Task: estimate the PBEsol result for alpha-magnesium hydride in P42/mnm.
Answer: lattice constant a 4.469 Å, lattice constant c 3.005 Å, density 1.456 g/cm³, mean distance to the nearest neighbour 1.925 Å and shortest distance from Mg to another atom 1.925 Å
Experimentally, MgH2 (P42/mnm) has a = 4.517, c = 3.021 Å (rutile, 298 K) and a density of 1.45 g/cm³ (tetragonal, 298 K).

Task: estimate the PBEsol result for Sc2Nb2AuCu in Cm ((001) biaxial strain, ε = -1.5%).
Answer: lattice constant a 10.97 Å, lattice constant b 2.963 Å, lattice constant c 6.635 Å, density 8.469 g/cm³, mean distance to the nearest neighbour 2.703 Å and shortest distance from Au to its first shell of neighbours 2.798 Å

Q: What does PBE give for TiPdSi2 in Pmn21 (+1% [100] uniaxial strain)?
A: The lattice constant a is 3.955 Å, the lattice constant b is 5.823 Å, the lattice constant c is 5.076 Å, the density is 5.979 g/cm³, the mean distance to the nearest neighbour is 2.556 Å and the shortest distance from Ti to its first shell of neighbours is 2.610 Å.

Q: What does PBEsol give for Pb2FeTaO6 in P4/mmm (remark: not the ground state)?
A: The lattice constant a is 3.952 Å, the lattice constant c is 8.053 Å, the density is 9.865 g/cm³ and the mean distance to the nearest neighbour is 2.109 Å.

Task: estimate the r2SCAN result for LaCu3Pt2 in P6/mmm (-0.8% [1-100] uniaxial strain).
Answer: lattice constant a 5.218 Å, lattice constant c 4.250 Å, density 11.85 g/cm³, mean distance to the nearest neighbour 2.672 Å, shortest distance from Pt to its first shell of neighbours 2.603 Å and longest distance from Pt to its first shell of neighbours 2.610 Å

Q: What does PBE give for Ba2ZnMoO6 in Fm-3m (under an applied pressure of 8 GPa)?
A: The lattice constant a is 8.057 Å, the density is 6.755 g/cm³, the mean distance to the nearest neighbour is 2.127 Å, the shortest distance from Mo to its first shell of neighbours is 1.924 Å, the longest distance from Mo to its first shell of neighbours is 1.924 Å and the change in volume is -5.468 %.
Experimentally, Ba2ZnMoO6 (Fm-3m) at ambient pressure has a = 8.103 Å.

Task: estimate the PBE result for MnRuP in Pnma.
Answer: lattice constant a 6.078 Å, lattice constant b 3.738 Å and lattice constant c 7.026 Å

Q: What does PBEsol give for WCu in P4/mmm (-2% biaxial strain in the (001) plane)?
A: The lattice constant a is 2.566 Å, the lattice constant c is 4.078 Å, the density is 15.30 g/cm³, the mean distance to the nearest neighbour is 2.566 Å, the shortest distance from Cu to its first shell of neighbours is 2.566 Å and the longest distance from Cu to its first shell of neighbours is 2.729 Å.

Q: What does PBE give for ZrTi3Si2Ge2 in Pmm2 (under an applied pressure of 12 GPa)?
A: The lattice constant a is 3.681 Å, the lattice constant b is 7.557 Å, the lattice constant c is 4.287 Å, the density is 6.075 g/cm³, the mean distance to the nearest neighbour is 2.615 Å and the shortest distance from Zr to its first shell of neighbours is 2.693 Å.

Task: estimate the PBE+U result for CrFeV2O8 in C2/m.
Answer: lattice constant a 10.04 Å, lattice constant b 9.082 Å, lattice constant c 6.930 Å and β of the conventional cell 107.2 °

Q: What does PBEsol give for TaNb2P3 in Fdd2 ((001) biaxial strain, ε = +0.75%)?
A: The lattice constant a is 4.725 Å, the lattice constant b is 14.18 Å, the lattice constant c is 11.20 Å, the density is 8.142 g/cm³, the mean distance to the nearest neighbour is 2.517 Å and the shortest distance from P to its first shell of neighbours is 2.517 Å.

Task: estimate the PBEsol result for Li2Ga2Se3S in Cm (+2% biaxial strain in the (001) plane).
Answer: lattice constant a 13.65 Å, lattice constant b 4.007 Å, lattice constant c 6.680 Å, density 3.911 g/cm³, mean distance to the nearest neighbour 2.353 Å and shortest distance from Ga to its first shell of neighbours 2.277 Å

Q: What does PBE give for Sc6InN7 in Immm?
A: The lattice constant a is 3.220 Å, the lattice constant b is 4.547 Å, the lattice constant c is 22.48 Å, the density is 4.870 g/cm³, the mean distance to the nearest neighbour is 2.247 Å and the shortest distance from In to its first shell of neighbours is 2.273 Å.

Task: estimate the PBE result for GaAlO3 in R32 (under an applied pressure of 5 GPa).
Answer: lattice constant a 4.907 Å, lattice constant c 13.26 Å, density 5.216 g/cm³, mean distance to the nearest neighbour 1.900 Å, shortest distance from Al to its first shell of neighbours 1.874 Å and longest distance from Al to its first shell of neighbours 1.985 Å

Task: estimate the r2SCAN result for SC16 GaAs in Pa-3.
Answer: lattice constant a 6.963 Å, density 5.693 g/cm³, mean distance to the nearest neighbour 2.415 Å, shortest distance from As to its first shell of neighbours 2.415 Å and longest distance from As to its first shell of neighbours 2.512 Å
In experiments on GaAs (cubic, F-43m), the density is 5.32 g/cm³ (298 K).

Task: estimate the PBEsol result for sinoite (disilicon dinitride oxide) ((010) biaxial strain, ε = +2.4%).
Answer: lattice constant a 9.145 Å, lattice constant b 5.455 Å, lattice constant c 4.984 Å, density 2.676 g/cm³, mean distance to the nearest neighbour 1.685 Å and shortest distance from O to its first shell of neighbours 1.647 Å
In experiments on Si2N2O (Cmc21), a = 8.843, b = 5.473, c = 4.835 Å (on the paper's own axes). In experiments on unstrained Si2N2O (sinoite, Cmc21), the density is 2.84 g/cm³ (calculated from X-ray cell).